Computed values

compound  symmetry  system  method  remark  result  experiment
CoIr2(100) slab  Immm  4.0-Å-thick slab  GGA-PBE  doubtful  total magnetic moment per atom 0.7 μB/atom  -
ferruccite (NaBF4)  Cmcm  (001) face, 10.4-Å-thick slab  GGA-PBE  -  ionization potential 9.2 eV  -
TaSi4C5  P3m1  neutral C-on-Si antisite (site 3 of 4), 40-atom cell  GGA-PBEsol  -  N(E) within ~0.4 eV of E_F 0.187 states/eV per atom  -
Na2Ge2Se5  Cmcm  -  PET-MAD-S 1.6 (machine-learned potential)  -  enthalpy of formation -0.7 eV per atom  -
reidite (ZrSiO4)  I41/a  -  GGA-PBEsol  -  length of lattice vector a 4.735 Å; cell parameter along the c axis 10.47 Å  a = 4.734 Å (scheelite)
ZrSiTe(100) slab  P4/nmm  20.4-Å-thick slab  GGA-PBE  -  WF 4.2 eV  -
LuTe  P6_3/mmc  I_Te defect, I doping level: 5.56%  GGA-PBEsol  -  length of lattice vector a 3.977 Å; cell parameter along the c axis 7.714 Å; average nearest-neighbor distance at the 6-coordinate dopant site 3.023 Å; volumetric strain based on volume per atom -0.142 %  -
AlGaSb2(11-20) slab  R3m  8.7-Å-thick slab  GGA-PBEsol  -  E_vac − E_CBM 4.1 eV  -
HfNbS4  P2/m  sheet, 4 layers  DFT-LDA  doubtful  N(E) within ~0.2 eV of E_F 0.406 states/eV per atom  -
Ag2ReCl6  R-3  sheet, 1L  r²SCAN+rVV10  -  theoretical band gap E_g 1.4 eV  -
NbTaSe8I  I422  -  r²SCAN  doubtful: it includes the strain energy of another functional's geometry  enthalpy of formation -0.6 eV per atom  -
PbFCl-type BaFI  -  -  GGA-PBEsol  -  mean atomic volume 28 Å³/atom  volume 28.74 Å³/atom (diffraction)
HfVSe4  C2/m  sheet, 2 layers  rev-vdW-DF2  -  avg. NN distance r_NN 2.557 Å; thickness excluding van der Waals radii 9.342 Å; average interlayer distance d 6.103 Å  -
WHfO4(010) slab  Cmmm  10.5-Å-thick slab  GGA-PBE  -  N(E) within ~0.2 eV of E_F 0.699 states/eV per atom  -
CaN2(100) slab  I4/mmm  7.1-Å-thick slab  r²SCAN  -  avg. NN distance r_NN 1.623 Å; slab thickness between the outermost nuclei 5.557 Å; minimum interatomic distance 1.196 Å  -
rock salt LiCl(001) slab  -  12.8-Å-thick slab  GGA-PBE  -  E_vac − E_CBM 1.1 eV  -
PdHf2  I4/mmm  -  GGA-PBEsol  -  N(E) within ~0.4 eV of E_F 0.639 states/eV per atom  -
Zr2HfS6(11-20) slab  P-3m1  4.7-Å-thick slab  r²SCAN  -  E_vac − E_CBM 4.8 eV  -
Al3GaPAs3  Cm  -  SevenNet-0 (machine-learned potential)  -  mean atomic volume 23 Å³/atom  -
inverse Heusler AlCoMn2(110) slab  F-43m  6.0-Å-thick slab  GGA-PBEsol  doubtful  total magnetic moment per atom 1.0 μB/atom  -
InGa2AlP4  Cm  (010) surface, 4.0 Å film  PBE+D3(BJ)  doubtful: it includes the strain energy of another functional's geometry  surface energy 0.8 J m⁻²  -
Pt2Ge  I4/mmm  -  PET-OMat-S (machine-learned potential)  -  mean atomic volume 17 Å³/atom  -
PbBaSO6(110) slab  F-43m  5.9-Å-thick slab  GGA-PBE  doubtful: the cells may differ in a second way, such as a distortion that only some of them made, so their differences needn't come from the stated change  avg. NN distance r_NN 1.844 Å; slab thickness between the outermost nuclei 4.212 Å; minimum interatomic distance 1.624 Å  -
rhombohedral Sb(0001) slab  R-3m  14.7-Å-thick slab  DFT-LDA  -  WF 4.5 eV  Sb (R-3m): work function 4.55 eV (polycrystal, preferred literature value)